Formula; Space group; System; Functional; Computed band gap [eV]; measured
sodium lutetium sulfide; R-3m, no. 166; r2SCAN-optimized structure; CAM-B3LYP; 6.1; -
Hg3Se2Br2; C2/m; -; HSE06+D3; 2.3; band gap 2.22 eV (direct)
tetragonal BiOI; P4/nmm; on the r2SCAN+rVV10 structure; PBEsol with ACBN0's U's; 2.0; band gap 1.83 eV (tetragonal, powder, UV-vis diffuse reflectance)
sodium indate; R-3m, no. 166; r2SCAN-optimized structure; HLE17; 3.0; band gap 3.9 eV (rhombohedral delafossite, powder, diffuse reflectance spectroscopy)